Computed values

GGA-PBEsol predicts that rock salt YSb in Fm3̄m, #225 has a volume of 28.6 Å³ per atom. Experimentally, YSb (Fm-3m) has a volume of 29.28 Å³/atom (diffraction). r²SCAN predicts that CoCuAl₃ in P3m1, #156 has a resistivity times mean free path, ρλ (in the basal plane) of 13.06 10⁻¹⁶ Ω m², a resistivity times mean free path, ρλ (along c) of 24.75 10⁻¹⁶ Ω m², a Poisson's ratio (Hill average) of 0.220, a longitudinal speed of sound in a polycrystal of 7.323 km/s, a transverse speed of sound in a polycrystal of 4.389 km/s and an elastic Debye temperature of 601.8 K. r²SCAN predicts that Be in P6₃/mmc, #194 (10 GPa) has a volume of 7.4 Å³ per atom. Measurements on Be (P63/mmc) at ambient pressure find a volume of 8.11 Å³/atom (diffraction). GGA-PBE gives CoNi3Al4 in Im-3m a magnetic moment of 0.10 μB per atom. HSE gives Ga₃AlP₄ in R3m, #160 a calculated smallest direct gap of 2.696 eV. GGA-PBEsol gives Au2CuIn in P3m1 (on the lattice of Au2AgIn) a resistivity times mean free path, ρλ (along c) of 12.59 10⁻¹⁶ Ω m². PET-OMAD-S (machine-learned potential) gives Nb₂CAs MAX phase a formation energy of -0.73 eV per atom. PBEsol+D3(BJ) predicts that hcp Zn (biaxially strained by -1.2% in the (0001) plane) has a volume of 13.2 Å³ per atom. As measured, unstrained Zn (P63/mmc) has a volume of 15.21 Å³/atom (diffraction). GGA-PBEsol gives CaZn₂As₂ in P3̄m1, #164 a bulk modulus of 64 GPa. GGA-PBE gives rock-salt PbSe in Fm-3m (at 4 GPa) a volume of 27.8 Å³ per atom. Measurements on PbSe (Fm-3m) at ambient pressure find a volume of 28.71 Å³/atom (diffraction). GGA-PBEsol predicts that TaNbC₂ in P6̄m2, #187 has an elastic Debye temperature of 502.7 K. GGA-PBEsol predicts that rock salt ZrC (uniaxially strained by +1.5% along [110]) has a volume of 12.8 Å³ per atom. Experiment gives unstrained ZrC (Fm-3m) a volume of 12.98 Å³/atom (298 K, diffraction). PET-MAD-S 1.6 (machine-learned potential) predicts that CsCl-type LuAu has a shear modulus (Hill average) of 30.66 GPa, a Young's modulus (Hill average) of 83.02 GPa, an elastic constant C11 of 130.0 GPa, an elastic constant C12 of 77.15 GPa, an elastic constant C44 of 33.84 GPa and a Poisson's ratio (Hill average) of 0.354. GGA-PBEsol predicts that delta′-NbN in P63/mmc (+2% biaxial strain in the (0001) plane) has a lowest optical phonon at the zone centre (negative if imaginary) of 158.7 cm⁻¹, a resistivity from phonons at 300 K (in the basal plane) of 16.83 μΩ cm, a resistivity from phonons at 300 K (along c) of 13.74 μΩ cm, an electron-phonon coupling constant λ of 0.219 and an electrons' mean free path at 300 K of 13.08 nm. In experiments on unstrained NbN (phase not stated), the resistivity is 78 μΩ cm, the resistivity is 58 μΩ cm and the electron–phonon coupling constant is 0.95 (femtosecond pump-probe reflectivity). HSE06@PBE predicts that Cd₂ZnSe₃ in I4̄m2, #119 has a calculated band gap of 1.60 eV. Experiment gives Cd2ZnSe3 (alloy, P63mc) a band gap of 1.99 eV (295 K, photoluminescence). PBE+D3(BJ) gives ZrNCl in R-3m (at 3 GPa) a change in volume of -5.106 %.